First-principles data

Crystal & Space group & experiment & Theory & Result \\
\hline
CaTm2HfS6 & R3 & - & r²SCAN, with faces that a learned potential relaxed and DFT didn't & 5 nm particle formation energy from slabs optimized with a machine learning potential rather than DFT -2.038 eV/atom \\
tetragonal FeCoSr$_2$O$_6$ & I4/mmm, No. 139 & SrFe0.5Co0.5O3 (alloy, Pm-3m): saturation moment per atom 0.6 μB & r²SCAN+U & magnetic moment per atom 0.7 μ_B/atom \\